| Formula | Symmetry | Method | Result | observed |
|---|---|---|---|---|
| SrGa2S4 | Fddd | SCAN | lattice constant a 12.232 angstrom; cell length b 20.524 angstrom; c-axis length 20.900 angstrom | a = 12.222, b = 20.501, c = 20.843 Å (orthorhombic layered, single crystal, 293 K, Fddd setting, single-crystal XRD, on the paper's own axes) |
| thiospinel FeCr2S4 | - | optB88-vdW | lattice constant a 9.896 angstrom | a = 9.966 Å (daubreeite, spinel type, 298 K, X-ray diffraction) |
| Rh | - | HSE06+D3 | volume 13.0 Å³ per atom | volume 13.75 Å³/atom (diffraction) |
| GdRh2Si2 | I4/mmm | HSE06+D3 | Debye temp. 489 K | - |